Simulation summary

| Crystal | Symmetry | System | Theory | Remark | Result | observed |
|---|---|---|---|---|---|---|
| Fe5W3 | R32 | - | DFT (r2SCAN) | - | density of states within about 0.2 eV of the Fermi energy 0.527 states/eV per atom; spin polarization ratio near the Fermi energy 25.26 %; largest local magnetic moment (spin contribution) 2.404 μB | - |
| Zn5CdTe6 | P31m | - | DFT (r2SCAN) | - | length of lattice vector a 7.559 Å; c-axis lattice parameter 7.181 Å; crystallographic density Dx 5.631 g/cm³; average nearest-neighbor distance 2.660 Å | - |
| La2RuRhGe2 | P-4m2 | - | hybrid DFT (HSE06) | - | theoretical VBM–CBM gap 0.00 eV | - |
| ScY2AlO6 | C2/m | - | DFT (PBEsol) | - | effective mass of electrons 0.92 m_0 | - |
| Mo3WIr2Cu2 | C222 | - | DFT (PBEsol) | - | bulk modulus 284 GPa | - |
| tungstenite (tungsten disulfide) | P6_3/mmc | +3% uniaxial strain along [11-20] | r²SCAN+rVV10 | - | theoretical VBM–CBM gap 1.01 eV | WS2 (layered van der Waals crystal, P63/mmc): band gap = 1.4 eV (300 K, ionic liquid-gated ambipolar transistor transfer curves) |
| NbRhSn half-Heusler | - | +1.5% uniaxial strain along [111], other dimensions held | DFT (r2SCAN) | - | average nearest-neighbor distance 2.677 Å; smallest first-neighbour distance of rhodium 2.674 Å; maximum first-shell bond length around rhodium 2.714 Å | - |
| Sr2Sb2O7 | Imma | -2.4% biaxial strain in the (001) plane | r²SCAN+D4 | - | average ε∞ 3.636; directionally averaged long-wavelength refractive index 1.907 | - |
| CoPt2Ni2 | I4mm | - | DFT (r2SCAN) | - | theoretical VBM–CBM gap 0.00 eV | - |
| VWO5 | Amm2 | on the lattice of RuWO5 | hybrid DFT (HSE06) | - | largest local magnetic moment (spin contribution) 0.894 μB | - |
| LaTeF | C2/m | - | DFT (r2SCAN) | - | volume 28.8 Å^3/atom | - |
| MgZr3C | Pm-3m | - | hybrid DFT (HSE06) | - | softest optical mode frequency at q = 0 (negative if unstable) 183.1 cm⁻¹ | - |
| CaCuAg | Imma | - | rev-vdW-DF2 | doubtful: it includes the strain energy of another functional's geometry | formation energy -0.19 eV per atom | - |
| HfPtSi | Imm2 | - | DFT (PBEsol) | - | density of states within about 0.2 eV of the Fermi energy 0.502 states/eV per atom; Voigt–Reuss–Hill shear modulus 87.50 GPa; Hill-averaged Young's modulus 228.9 GPa; relative energy vs. the Pnma polymorph 62.39 meV atom⁻¹; ν (Hill average) 0.308; longitudinal acoustic velocity (polycrystalline average) 4.792 km s⁻¹ | - |
| Pt7Ni2 | P-31m | - | HSEsol | - | theoretical VBM–CBM gap 0.00 eV | - |
| CaCuTeF | P4/nmm | +1.5% biaxial strain in the (001) plane, other dimensions held | hybrid DFT (HSE06) | - | theoretical minimum vertical band gap 2.497 eV; strain energy Es 3.691 meV atom⁻¹; ⟨σ∥⟩ (tension positive) 1.988 GPa | - |
| MgPbAsP | I2_12_12_1 | - | DFT (PBEsol) | - | formation energy -0.09 eV per atom | - |
| HfMoGe4 | C2/m | - | HSE03 | - | density of states within about 0.2 eV of the Fermi energy 0.268 states/eV per atom | - |
| Ta4Au | I4/m | -1% biaxial strain in the (110) plane | EAM (force field) | - | volume 18.2 Å^3/atom | - |
| Ba2Sr3Pd | Immm | -2.4% biaxial strain in the (001) plane | DFT (PBEsol) | - | density of states within about 0.2 eV of the Fermi energy 0.932 states/eV per atom; strain energy Es 5.687 meV atom⁻¹; ⟨σ∥⟩ (tension positive) -0.834 GPa | - |
| InGa3PSb3 | P3m1 | -3% uniaxial strain along [1-100] | hybrid DFT (HSE06) | - | strain energy Es 6.515 meV atom⁻¹; uniaxial stress σ (positive in tension) -2.528 GPa | - |
| LaCu4Ga | Cmmm | - | PET-OMAD-S (machine-learned potential) | without LO-TO splitting | highest-frequency Γ mode without LO–TO splitting 224 cm⁻¹ | - |
| CaPb2Br5Cl | Cm | - | DFT (r2SCAN) | without LO-TO splitting | highest-frequency Γ mode without LO–TO splitting 227 cm⁻¹ | - |
| Cs4Ag2TaNbSe8 | F222 | - | DD-r²SCANH+SOC | - | theoretical VBM–CBM gap 3.36 eV | - |